At the DFT (r2SCAN) level, Sr2Ca3N10 in I4/mmm shows a volume of 14 Å³ per atom.

At the r²SCAN+rVV10 level, hexagonal Fr3Sb2Cl9 in P-6m2, hexagonal shows a volume of 35 Å³ per atom.

According to DFT (r2SCAN), tetragonal TaFe3Sb2 in P-4m2, tetragonal has a volume of 17 Å³ per atom.

At the DFT (r2SCAN) level, CsRb2Au7 in Amm2 shows a volume of 28 Å³ per atom.

According to DFT (r2SCAN), hexagonal Sc2Zr3Ga3 in P63/mcm, hexagonal (no spin) has a volume of 20 Å³ per atom.

At the DFT (r2SCAN) level, orthorhombic TlInO2F2 in Fdd2, orthorhombic shows a volume of 13 Å³ per atom.

At the r²SCAN+rVV10 level, monoclinic Cs2BiSbO4 in C2, monoclinic shows a volume of 23 Å³ per atom.

At the r²SCAN+U level, tetragonal RaCrO4 in I41/amd, tetragonal shows a volume of 16 Å³ per atom.

At the r²SCAN+U level, perovskite CaCrO3 shows a volume of 10 Å³ per atom.

At the DFT (r2SCAN) level, triclinic BaPbGa2S6 in P1, triclinic shows a volume of 25 Å³ per atom.

At the PBE+U level, monoclinic CaMn6O10 in C2, monoclinic shows a volume of 13 Å³ per atom.

According to r²SCAN+U, cubic Cs2CoPdF6 in Fm-3m, cubic has a volume of 16 Å³ per atom.

At the r²SCAN+rVV10 level, cubic Cs2TlWBr6 in Fm-3m, cubic shows a volume of 36 Å³ per atom.

As measured, AgGaS2 (I-42d) has a volume of 21.15 Å³/atom (diffraction). At the hybrid DFT (HSE06) level, tetragonal AgGaS2 shows a volume of 22 Å³ per atom.

Measurements on LiLa2SbO6 (P21/c) find a volume of 12.81 Å³/atom (diffraction). According to DFT (r2SCAN), double perovskite LiLa2SbO6 has a volume of 13 Å³ per atom.

At the r²SCAN+rVV10 level, monoclinic NHCl in Cm, monoclinic shows a volume of 17 Å³ per atom.

At the DFT (r2SCAN) level, tetragonal Y2Ti2O5S2 in I4/mmm, tetragonal shows a volume of 15 Å³ per atom.

According to r²SCAN+rVV10, KNiF4 in Pbam has a volume of 13 Å³ per atom.

When La(CN2)Cl (P21/m) is measured, the volume is 15.92 Å³/atom (diffraction). At the DFT (r2SCAN) level, La(CN2)Cl in P21/m shows a volume of 16 Å³ per atom.

At the DFT (r2SCAN) level, cubic Sc3GaC in Pm-3m, cubic shows a volume of 18 Å³ per atom.

According to HSEsol, orthorhombic Tl2TeS2 in Cmc21, orthorhombic has a volume of 28 Å³ per atom.

According to DFT (r2SCAN), cubic MnAsTe in P213, cubic has a volume of 23 Å³ per atom.

According to r²SCAN+U, rhombohedral PdMoF6 in R-3, rhombohedral has a volume of 14 Å³ per atom.

At the DFT (r2SCAN) level, hexagonal SrMn2H6 in P6/mmm, hexagonal shows a volume of 10 Å³ per atom.